DFT results

YRu2GeSi (I4mm, no. 107) / MACE-MPA-0 (machine-learned potential) / Voigt–Reuss–Hill shear modulus 63.34 GPa / isotropic Young's modulus in the Voigt–Reuss–Hill (VRH) scheme 162.5 GPa / c11 201.2 GPa / c12 86.54 GPa / c13 84.53 GPa / c33 207.4 GPa
BaAuCdGe2 (I-4m2, no. 119) / LDA / electronic DOS in a window of about ±0.2 eV centered on the Fermi energy 0.280 states/eV per atom
KMgSb (P4/nmm, no. 129) / PBEsol / mean atomic volume 31.3 Å^3/atom; vs observed: volume = 31.65 Å³/atom (diffraction)
Ba2YAsO6 (Fm-3m, no. 225), using the Ba2ScAsO6 cell parameters / GW (G₀W₀@HSE06) / calculated smallest valence-to-conduction band gap at the same k-point 6.785 eV
TaRuCu2 (I4/mmm) / HSE06 / calculated bandgap 0.00 eV
ordered Ga0.5Al0.5S (Pnma, no. 62) / PET-OMat-S (machine-learned potential) / mean atomic volume 22.3 Å^3/atom
ordered Mg0.4Cd0.6O (I4/mmm, no. 139) / PBEsol / frequency of the lowest Γ-point optical mode (negative values denote imaginary frequencies) 71.65 cm^-1
TeAsI (P3m1, no. 156) / rVV10 / me* 0.89 m_0